DFT results

When RuNiSi4 in No. 123 (+3% isotropic strain within the (110) plane) is calculated with TPSS, the N(E) within ~0.2 eV of EF is 0.359 states/eV per atom.

When Rh3Cu3Al2 in R-3m is calculated with DFT-PBE, the E_form is -0.3 eV per atom.

When Cs2PdI6 in No. 225 (constrained to the Rb2PdI6 lattice) is calculated with DFT-PBEsol, the compression modulus is 17 GPa.

We ran MACE-MPA-0 (machine-learned potential) on ordered Sn0.5Si0.5O2 in No. 166 and found that its min. optical phonon freq. at Γ (imag. as negative) is -136.1 1/cm.

We ran GLLB-SC on Ge3SSeTe in No. 156 and found that its theoretical lowest direct band-gap energy E_dir is 0.982 eV.

When ordered K0.5Rb0.5Au in No. 225 is calculated with DFT-PBEsol, the longitudinal wave speed cL in a polycrystal is 2.218 km s⁻¹, the transverse wave speed cT in a polycrystalline solid is 1.195 km s⁻¹ and the Debye characteristic temperature from elastic data is 129.3 K.

When Co3Sn2Te2 in No. 166 is calculated with DFT-PBEsol, the E_form is 0.0 eV per atom.

When CdZnSeTe in Pmm2 (-2.4% biaxial strain in the (100) plane) is calculated with DFT-PBE, the mean atomic volume is 29 Å³/atom.

We ran DFT-PBE on Cs2NbF6 in P-3m1 and found that its N(E) within ~0.2 eV of EF is 1.141 states/eV per atom.

When a sheet of InGaSe2 (-0.75% biaxial strain in its plane) is calculated with DFT-PBEsol, the average distance from each atom to its closest neighbor is 2.548 Å, the distance between the outermost atomic planes is 5.123 Å, the minimum first-shell coordination distance d_min of Se is 2.495 Å and the distance from Se to its farthest first-shell neighbor is 2.602 Å.

We ran DFT (r2SCAN) on TiSi4C5 in No. 160 (at 2 GPa) and found that its average electron effective mass is 1.01 m_0.

We ran PET-OMat-S (machine-learned potential) on PbAl4 in No. 166 (remark: without LO-TO splitting) and found that its highest-frequency Γ mode without LO–TO splitting is 316 1/cm.

When TaAs in I41md is calculated with WC, the mean atomic volume is 17 Å³/atom.

When LiGaSe2 in No. 40 is calculated with optB86b-vdW (remark: doubtful: it includes the strain energy of another functional's geometry), the energy relative to the I-42d ordering is 53.66 meV atom⁻¹.

We ran DFT-PBE on rock-salt GeC in Fm-3m and found that its mean atomic volume is 11 Å³/atom.

We ran DFT-PBEsol on Hf3SiO8 in No. 25 (constrained to the Hf3TiO8 lattice) and found that its theoretical band-gap energy is 2.3 eV.

We ran DFT-PBEsol on NdBO3 in No. 62 (at 3 GPa) and found that its mean atomic volume is 11 Å³/atom. In the lab, NdBO3 (Pnma) at ambient pressure shows a volume of 11.73 Å³/atom (diffraction).

When ordered W0.5Mo0.5S2 in No. 187 (at 1.5 GPa) is calculated with GFN1-xTB (tight binding), the min. optical phonon freq. at Γ (imag. as negative) is 26.56 1/cm.

We ran DFT-PBE on ordered Ge0.25Si0.75O2 in No. 10 (+1% isotropic strain within the (001) plane) and found that its distance from Si to its farthest first-shell neighbor is 1.836 Å and its ε⊥ (normal to the (001) plane) is -0.911 %.

We ran PET-OMat-S (machine-learned potential) on Ge5Si2C3 in No. 160 and found that its compression modulus is 101 GPa.

We ran DFT-PBEsol on PtNiGeSi in No. 31 (+2.4% biaxial (001) strain at constant perpendicular cell length) and found that its N(E) within ~0.2 eV of EF is 0.280 states/eV per atom, its E(ε) − E(0) is 18.28 meV atom⁻¹ and its avg. in-plane stress (+ = tension) is 8.243 GPa.

When Sr2MgReS6 in No. 87 is calculated with MACE-MPA-0 (machine-learned potential) (remark: doubtful: it relaxed to a cell whose proportions differ from the given one's by over 8%), the min. optical phonon freq. at Γ (imag. as negative) is -163.6 1/cm.

When ordered Ge0.625Sn0.375 in No. 6 is calculated with DFT-PBEsol, the ρ_calc is 5.524 g/cm3, the average distance from each atom to its closest neighbor is 2.554 Å, the length of lattice vector a is 6.971 Å, the b is 4.230 Å, the c-axis lattice parameter is 7.333 Å and the angle between the a and c axes of the conventional cell is 90.01 degrees.

We ran DFT-PBE on KAsO3 in No. 227 (at 12 GPa) and found that its theoretical band-gap energy is 0.5 eV.